DFT results

Compound	Symmetry	Case	Theory	Remark	Result	experiment
Sc3AlO6	R-3	-	r²SCAN	-	atomic volume 11 A^3/atom	-
nickel iron sulfide (NiFe3S6)	Cm	-	r²SCAN	-	maximum local moment m_max 3.39 Bohr magnetons; saturation magnetisation μ_0M_s 0.15 T; modulus of the electron spin polarization P(E_F) 61 %	-
sodium cobalt oxide (NaCo2O4)	Pmm2	-	r2SCAN+U	-	formation energy per atom -1.3 eV atom⁻¹	-
cesium tantalum sulfide (Cs3TaS4)	I-43m	-	r2SCAN+rVV10	-	computed band gap 3.1 eV	-
ScP3O9 (scandium metaphosphate)	Cc	-	DD-r2SCANH	-	computed band gap 10.1 eV	-
potassium chromium chloride (KCrCl3)	C2/c	element: Cr	r2SCAN+U+V	-	average Hubbard interaction ⟨U⟩ by the linear-response (LR) method at the r2SCAN level 4.89 eV; r2SCAN linear-response inter-site V averaged over the ligands -0.05 eV	-
lanthanum palladium oxide (LaPd3O4)	Pm-3n	-	r²SCAN	-	magnetization M 0.0 μ_B/atom	-
Hf5BAs3	P6_3/mcm	-	r2SCAN+rVV10	-	magnetization M 0.0 μ_B/atom	-
AlF3	Cmmm	-	HSE06	-	computed min. direct gap 10.31 eV; crystallographic density D_x 2.79 g/cm3; energy relative to competing phases 37 meV per atom	AlF3 (R-3c): band gap 11.0 eV (approximate value); AlF3 (trigonal, R-3c): density 3.1 g/cm³
PrN (praseodymium(III) nitride)	P6_3mc	-	r²SCAN	4f levels left out	computed band gap 1.9 eV	PrN (Fm-3m): smallest direct gap 1.03 eV (optical absorption edge)
AgAsTeO6	P312	-	r²SCAN	-	energy relative to competing phases -26 meV per atom	-
LiSrN	P42/mmc	-	r²SCAN	-	formation energy per atom -0.6 eV atom⁻¹	-
lithium copper fluoride (Li2CuF5)	C2/c	-	r²SCAN	-	magnetization M 0.0 μ_B/atom	-
C3O3N3Cl3 (symclosene)	Cm	-	r2SCAN+D4	-	magnetization M 0.0 μ_B/atom	-
LaAgOSe	P4/nmm	-	r²SCAN	-	crystallographic density D_x 7.07 g/cm3; energy relative to competing phases -46 meV per atom; cohesive energy per atom 5.26 eV atom⁻¹	-
cesium cadmium phosphide (Cs4CdP2)	R-3m	-	r²SCAN	-	crystallographic density D_x 3.66 g/cm3; energy relative to competing phases -107 meV per atom; cohesive energy per atom 1.97 eV atom⁻¹	-